Computed values

LuYSn₆ (P4/mmm) by r²SCAN => volume 25.5 Å³ per atom
ordered Hf₀.₇₅Zr₀.₂₅Se₂ (Amm2), biaxially strained by -1% in the (001) plane by GGA-PBEsol => volume 22.7 Å³ per atom
fcc tungsten by GGA-PBEsol => volume 16.0 Å³ per atom [measured: W (Im-3m): volume 15.85 Å³/atom (diffraction)]
InGa4P5 (R3m), at 0.5 GPa by SCAN => volume 21.1 Å³ per atom
D022 VPd3 (I4/mmm) by CHGNet 0.3.0 (machine-learned potential) => volume 14.8 Å³ per atom [measured: volume 14.34 Å³/atom (diffraction)]
W₃AlC₂ (P6₃/mmc), biaxially strained by +1.5% in the (0001) plane by MACE-MPA-0 (machine-learned potential) => volume 12.4 Å³ per atom
germanium disulfide-II, biaxially strained by -1% in the (110) plane by GGA-PBEsol => volume 23.1 Å³ per atom [measured: unstrained GeS2 (I-42d): volume 22.88 Å³/atom (diffraction)]
LiMnAsO4 (Pnma), -0.5% uniaxial strain along [001] by GGA-PBE (remark: not the ground state) => volume 11.9 Å³ per atom
RhCu₃ (R3̄m) by GGA-PBE => volume 12.6 Å³ per atom
Fe₄CoNi₃ (I4/mmm), uniaxial [001] strain of -1.5% by SevenNet-0 (machine-learned potential) => volume 11.3 Å³ per atom
B2 TaRu (Pm-3m) by GGA-PBE => volume 16.0 Å³ per atom [measured: volume 16.19 Å³/atom (diffraction)]
Ti₅Te₂Se₂ (C2/m) by GGA-PBEsol => volume 18.9 Å³ per atom
Ag₄OS (P4̄3m) by r²SCAN => volume 21.5 Å³ per atom
Mg₂ZrGeO₆ (Pmm2) by PBE+D3(BJ) => volume 12.9 Å³ per atom
Y2InGaS6 (P-6m2) by GGA-PBEsol => volume 23.2 Å³ per atom
SrNiO2 (Pnma) by PET-OMat-S (machine-learned potential) => volume 13.3 Å³ per atom [measured: SrNiO2 (Cmcm): volume 14.34 Å³/atom (diffraction)]
α-NaVO₂, biaxially strained by +3% in the (001) plane by GGA-PBEsol (remark: not the ground state) => volume 10.6 Å³ per atom
SnTiO2S (Pmm2) by optB88-vdW (remark: doubtful: it relaxed to a cell whose proportions differ from the given one's by over 8%) => volume 16.7 Å³ per atom
CuIn₂ (P3̄m1), P = 2 GPa by PBE+D3(BJ) => volume 19.9 Å³ per atom
ordered Ge₀.₅Si₂.₅N₄ (Pm) by GGA-PBE => volume 10.9 Å³ per atom
Ca₃MgF₈ (Cmmm), biaxially strained by -1% in the (010) plane by PET-MAD-S 1.6+D3(BJ) (machine-learned potential) => volume 12.3 Å³ per atom
ordered GaTe₀.₂₅Se₀.₅S₀.₂₅ (P3m1) by r2SCAN+rVV10 => volume 25.2 Å³ per atom
Al₄ISe₂S (Cm) by GGA-PBE => volume 31.3 Å³ per atom
TaVO₅ (I4mm) by GGA-PBEsol => volume 17.0 Å³ per atom [measured: TaVO5 (Pnma): volume 16.19 Å³/atom (diffraction)]
Cu2InGaO4 (C2/m), -2% uniaxial strain along [001] by PET-OMAD-S (machine-learned potential) => volume 12.2 Å³ per atom
In₅AlP₆ (Cm) by GGA-PBE => volume 25.4 Å³ per atom
YB₆ (yttrium hexaboride) (Pm3̄m) by GGA-PBE => volume 9.8 Å³ per atom
YCr₅Fe₇ (Imm2), biaxially strained by -2% in the (001) plane by GGA-PBEsol => volume 11.6 Å³ per atom
ordered Hf₀.₂₅Zr₀.₂₅Ti₀.₅O₂ (C222), uniaxial [010] strain of -3% by r²SCAN => volume 12.6 Å³ per atom
CoPtCu₆ (P6̄m2) by MACE-MPA-0 (machine-learned potential) => volume 12.5 Å³ per atom
ordered Hf₀.₅Zr₀.₂₅Ti₀.₂₅O₂ (I4̄2m), uniaxial [100] strain of -1.6% by GGA-PBE => volume 11.1 Å³ per atom
WO₂F₂ (tungsten difluoride dioxide) (Pmc2₁) by LDA => volume 18.1 Å³ per atom